First-principles data

Compound; Symmetry; System; experiment; Method; Result
V4C3; R-3m; -; -; DFT-r2SCAN; "shear modulus 166 GPa; Young's modulus 413 GPa"
Lu1 Pt1 Sn1; #189; -; -; DFT-r2SCAN; "shear modulus 61 GPa; Young's modulus 158 GPa"
dolomite (CaMg(CO3)2); -; -; shear modulus 45 GPa (dolomite, isotropic polycrystalline average), Young's modulus 116.6 GPa (dolomite); DFT-r2SCAN; "shear modulus 48 GPa; Young's modulus 123 GPa"
N1 Nb1 V1; #129; spin polarization neglected; -; DFT-r2SCAN; "shear modulus 153 GPa; Young's modulus 388 GPa"
As1 Lu1 Ni1; #194; -; -; DFT-r2SCAN; "shear modulus 63 GPa; Young's modulus 162 GPa"
ZrPSe; Immm; -; -; DFT-r2SCAN; "shear modulus 53 GPa; Young's modulus 131 GPa"
Na2WS4; P-421c; -; -; DFT-PBE; "shear modulus 5.3 GPa; Young's modulus 14 GPa"
B2 Fe1 Nb2; #127; -; -; DFT-r2SCAN; "shear modulus 169.5 GPa; Young's modulus 414 GPa"
MgCu2-type SrPt2; -; -; -; DFT-r2SCAN; "shear modulus 54 GPa; Young's modulus 143 GPa"
HgAu2SnSe4; I-4; -; -; r2SCAN+rVV10; "shear modulus 7.3 GPa; Young's modulus 19.9 GPa"
Cu1 Se4 Si1 Y1; #82; -; -; r2SCAN+rVV10; "shear modulus 21.4 GPa; Young's modulus 56.7 GPa"
As2 Eu1 Ru2; #139; -; -; DFT-r2SCAN; shear modulus 50 GPa
Ge3 O8 Si1; #65; -; -; DFT-r2SCAN; "shear modulus 165 GPa; Young's modulus 410 GPa"
Ag2 Ge1 Te4 Zn1; #82; -; -; r2SCAN+rVV10; "shear modulus 16 GPa; Young's modulus 44 GPa"
Li6 Lu1 P3; #164; -; -; DFT-r2SCAN; "shear modulus 36.1 GPa; Young's modulus 74 GPa"
Sc4Ru7As6; Im-3m; -; -; DFT-r2SCAN; "shear modulus 104 GPa; Young's modulus 262 GPa"
Al3 Cu1 Ni4; #166; -; -; DFT-r2SCAN; "shear modulus 54 GPa; Young's modulus 146 GPa"
beta-USi2; -; -; -; DFT-r2SCAN; "shear modulus 65 GPa; Young's modulus 162 GPa"
Cr1 P1 Ti1; #62; spin polarization neglected; -; DFT-r2SCAN; "shear modulus 98 GPa; Young's modulus 254 GPa"
O7 Pb2 Si2 Tl2; #164; -; -; r2SCAN+rVV10; "shear modulus 24 GPa; Young's modulus 62 GPa"
Cr3ReB2; Fdd2; no spin; -; DFT-r2SCAN; "shear modulus 204 GPa; Young's modulus 509 GPa"
B4 Fe1 Nd2 Os3; #5; -; -; DFT-PBE; "shear modulus 59 GPa; Young's modulus 160 GPa"
As2 Ca1 Ga2; #166; -; -; r2SCAN+rVV10; "shear modulus 44.9 GPa; Young's modulus 109 GPa"
K1 Mo3 Te3; #176; -; -; r2SCAN+rVV10; "shear modulus 23 GPa; Young's modulus 56 GPa"
Ru2P; Fm-3m; -; -; DFT-r2SCAN; "shear modulus 51 GPa; Young's modulus 143 GPa"
α-B6O; -; -; shear modulus 198 GPa (ceramic, 298 K, with <1% B2O3, extrapolated to zero porosity), Young's modulus 484 GPa (polycrystal, 99% dense, pulse-echo ultrasound); r2SCAN+rVV10; "shear modulus 219 GPa; Young's modulus 503 GPa"
B1 Be1 Sc1; #189; -; -; DFT-PBE; "shear modulus 108 GPa; Young's modulus 255 GPa"
B8 Eu1 N4 O7; #1; -; -; DFT-r2SCAN; "shear modulus 43 GPa; Young's modulus 109 GPa"
As1 Na1 Te2 Zr2; #166; -; -; r2SCAN+rVV10; "shear modulus 34.4 GPa; Young's modulus 87 GPa"
Ge1 O4 Th1; #141; -; -; DFT-r2SCAN; "shear modulus 56 GPa; Young's modulus 152 GPa"
Cu2 Mg1 O3; #59; -; -; DFT-PBE; "shear modulus 52 GPa; Young's modulus 132 GPa"
Ag1 Cs1 Hg1 Se2; #67; -; -; r2SCAN+rVV10; "shear modulus 12 GPa; Young's modulus 32 GPa"